Computed values

Cs3RbK2Sb2 (space group P3m1)
functional: sX-LDA
calculated smallest direct gap: 0.541 eV

(0001) cadmium monoxide surface (space group P63/mmc), 9.5 Å film
functional: HSE12
calculated smallest direct gap: 2.054 eV
expt.: bulk CdO (Fm-3m): smallest direct gap = 2.28 eV

Cs2Cd2OSe2 (space group C2/m)
functional: HSE06
calculated smallest direct gap: 2.510 eV

(010) InGa3N2Sb2 surface (space group Cm), 3.8 Å film
functional: r2SCAN+SOC
calculated smallest direct gap: 2.155 eV

(100) Cd2HgS2Te surface (space group I-4m2), 10.8 Å film
functional: sX-LDA
calculated smallest direct gap: 1.207 eV

(101) SrGaAlS4 surface (space group P4/nbm), 9.2 Å film
functional: HSE12s+SOC
calculated smallest direct gap: 3.588 eV

Cd2STe (space group Pmc21)
functional: PBEsol
calculated smallest direct gap: 0.579 eV

TlAsTe2 (space group R3m)
functional: BEEF-vdW
calculated smallest direct gap: 0.728 eV

(001) Rb2CdCl2Br2 surface (space group I4/mmm), 8.4 Å film
functional: HSE06
calculated smallest direct gap: 4.545 eV

(010) WSi3C4 surface (space group Cm), 6.2 Å film
functional: r2SCAN
remark: doubtful: the gap is so narrow that the bands may be crossed or inverted
calculated smallest direct gap: 0.108 eV

RaF2 (space group Fm-3m), (110) surface, 9.0 Å film
functional: HISS
calculated smallest direct gap: 7.766 eV

(100) BaCuBSe3 surface (space group C2/m), 15.4 Å film
functional: HSE12s+SOC
remark: doubtful: the cells may differ in a second way, such as a distortion that only some of them made, so their differences needn't come from the stated change
calculated smallest direct gap: 1.330 eV

rhombohedral barium bismuth oxide
functional: HSEsol
calculated smallest direct gap: 2.068 eV

(100) Ga2AsSb surface (space group Pmn21), 6.2 Å film
functional: PBEsol
remark: doubtful: the gap is so narrow that the bands may be crossed or inverted
calculated smallest direct gap: 0.058 eV
expt.: bulk GaAs0.5Sb0.5 (alloy, F-43m): band gap = 0.81 eV

AgCuIn2Se2Te2 (space group C2)
functional: r2SCAN+D4
calculated smallest direct gap: 0.277 eV

(110) Zn3S2Se surface (space group Cmc21), 11.3 Å film
functional: HSE12s
calculated smallest direct gap: 3.522 eV

cadmium(II) selenide, film, in (10-10) orientation,, about 11 Å thick, with S for the outermost Se
functional: MS2
calculated smallest direct gap: 1.588 eV

yttrium selenide fluoride (space group P63/mmc)
functional: rev-vdW-DF2
calculated smallest direct gap: 1.763 eV

(010) Cu2CdGeSSe3 surface (space group Cm), 4.0 Å film
functional: HSEsol
calculated smallest direct gap: 2.712 eV

BeZn2Se2Te (space group P3m1), (11-20) surface, 8.0 Å film
functional: HSE06
calculated smallest direct gap: 2.994 eV

AgCrO3F (space group C2/m)
functional: HSE06+D3
calculated smallest direct gap: 3.253 eV

CoPTe (space group Pmn21), (100) surface, 5.4 Å film
functional: HSE06
remark: doubtful
calculated smallest direct gap: 0.744 eV

MoSSe (space group Pmmn), nanosheet, 4 layers
functional: HSE06+D3
calculated smallest direct gap: 1.916 eV

MgLa2HfO6, (11-20) film, about 11 Å thick
functional: HSEsol+SOC
calculated smallest direct gap: 5.246 eV

(100) Ca2ZrO4 surface (space group Pbam), 5.7 Å film
functional: HISS
calculated smallest direct gap: 3.710 eV

(111) K2Pt surface (space group Fm-3m), 8.6 Å film
functional: evGW0@r2SCAN
calculated smallest direct gap: 3.075 eV

(11-20) silver aluminum diselenide surface (space group R-3m), 3.7 Å film
functional: HSE06
calculated smallest direct gap: 3.572 eV
expt.: bulk AgAlSe2 (I-42d): band gap = 2.55 eV

Mo5S7SeTe2 (space group Cm), nanosheet, 2 layers
functional: HISS
calculated smallest direct gap: 1.818 eV

InAlTe3 (space group Cc)
functional: N12-SX
calculated smallest direct gap: 1.903 eV

Ba2CaSeO6 (space group Fm-3m)
functional: HSE06
calculated smallest direct gap: 4.481 eV

(100) GaAl4PAs4 surface (space group Imm2), 8.0 Å film
functional: LDA
calculated smallest direct gap: 1.188 eV

(11-20) HgZn4SeTe4 surface (space group R3m), 4.3 Å film
functional: r2SCAN
calculated smallest direct gap: 2.398 eV